| formula | space group | case | functional | remark | result | experimental value |
|---|---|---|---|---|---|---|
| Hf2Mg3O7 | Cmc21 | - | PBEsol | - | calculated smallest valence-to-conduction band gap at the same k-point 4.478 eV | - |
| In2AlN2P | Pm | - | PBEsol | - | a-axis length 6.224 angstrom; lattice constant b 3.548 angstrom; c-axis lattice parameter 8.896 angstrom; D_calc 5.343 g/cm^3; mean NN distance 2.109 angstrom; β (conventional cell) 92.89 degrees | - |
| ScLuY2O6 | R3 | R3 site ordering, fraction of unlike pairs = 50% | PBE | - | cell volume per atom 13.7 Å^3/atom | - |
| PtCoSi4 | R-3m | - | PET-OMat-S (machine-learned potential) | - | second-order elastic constant C44 31.23 GPa; Poisson's ratio (Voigt–Reuss–Hill average) 0.374; longitudinal sound velocity v_l (polycrystalline) 5.453 km/s; polycrystalline transverse sound velocity 2.445 km/s; θ_D from elastic constants 336.6 K | - |
| HfO2 | Pbca | +2.4% equibiaxial strain in (001), other strain components zero | HSE06@PBE | - | calculated smallest valence-to-conduction band gap at the same k-point 5.798 eV | unstrained HfO2 (phase not stated): smallest direct gap = 5.9 eV |
| wurtzite AlN | P63mc | constrained to the GaN lattice | PBEsol | without LO-TO splitting | highest optical phonon frequency at Γ 651 1/cm | AlN (F-43m): highest zone-centre phonon = 646 cm⁻¹ (film, infrared spectroscopic ellipsometry) |
| Fe2PCl | - | two-dimensional structure, +1% uniaxial strain along the shortest lattice vector, other dimensions fixed | PBEsol | doubtful | mean NN distance 2.292 angstrom; distance from iron to the closest atom in its first coordination shell 2.261 angstrom | - |
| MoCo | Pm-3m | - | revTPSS | - | DOS within ~0.2 eV of E_F 1.038 states/eV per atom; spin polarization ratio near the Fermi energy 2.50 %; highest spin magnetic moment among all atomic sites 1.594 Bohr magnetons | - |
| ZnMnTe2 | R3m | - | PBEsol | not the ground state | cell volume per atom 29.0 Å^3/atom | - |
| GaScO3 | R32 | - | vdW-DF-cx | doubtful | harmonic mean of the directional hole effective masses 1.432 m_e | - |
| NbTi2N3 | P-3m1 | uniaxially strained by -1.5% along [0001] | PBE | - | mean strain normal to the load axis 0.481 % | - |
| In2HgAs2Br2 | C2 | - | HSE06@PBE | - | calculated VBM–CBM gap 1.79 eV | - |
| NiMnF4 | Cmmm | constrained to the FeNiF4 lattice | PBEsol | - | highest spin magnetic moment among all atomic sites 4.079 Bohr magnetons | - |
| Al3GaO6 | R3 | uniaxially strained by +2% along [0001] | PBE+D3(BJ) | - | calculated smallest valence-to-conduction band gap at the same k-point 4.708 eV | Al3GaO6 (alloy, R-3c): band gap = 7.88 eV (film, XPS energy-loss onset) |
| WMoO4 | P-6m2 | - | MS2 | - | calculated VBM–CBM gap 0.34 eV | - |
| In2O3 | Fdd2 | - | PBE | doubtful: it includes the strain energy of another functional's geometry | heat of formation -1.35 eV/atom | In2O3 (cubic, Ia-3): formation enthalpy = -925.79 kJ/mol (298.15 K) |
| SrEuSeTe | R3m | under uniaxial strain of -4.5% in the [0001] direction, other dimensions fixed | PBE | - | magnetic moment per atom 1.75 μ_B/atom | - |
| Cu3Au-type Pt3Mn | - | - | PBEsol | - | a-axis length 3.872 angstrom; D_calc 18.32 g/cm^3; mean NN distance 2.738 angstrom; distance from manganese to the closest atom in its first coordination shell 2.738 angstrom; distance from Mn to its farthest first-shell neighbor 2.738 angstrom | a = 3.9 Å (cP4) |
| GaCuSSe | P3m1 | uniaxially strained by -1.5% along [0001] | PBEsol | - | cell volume per atom 20.1 Å^3/atom | - |
| fcc Ni | - | ferromagnetic | LDA | - | magnetic moment per atom 0.63 μ_B/atom | Ni (fcc, Fm-3m): saturation moment per atom = 0.61 μB (298 K) |
| Sn8AuPd | C222 | +0.75% (001) biaxial strain | PBEsol | doubtful | DOS within ~0.2 eV of E_F 0.424 states/eV per atom; E_strained − E_unstrained 0.954 meV per atom | - |
| MgLiAg4La2 | P4/mmm | - | PBE | - | cell volume per atom 24.0 Å^3/atom | - |
| Cd2SSe | P4/mmm | +2% equibiaxial strain in (001), other strain components zero | PBEsol | - | E_strained − E_unstrained 7.967 meV per atom; mean in-plane normal stress in the tension-positive convention 3.177 GPa | - |
| Ni4Co2FeMn | Pmm2 | - | r2SCAN | doubtful: it includes the strain energy of another functional's geometry | heat of formation -0.11 eV/atom | - |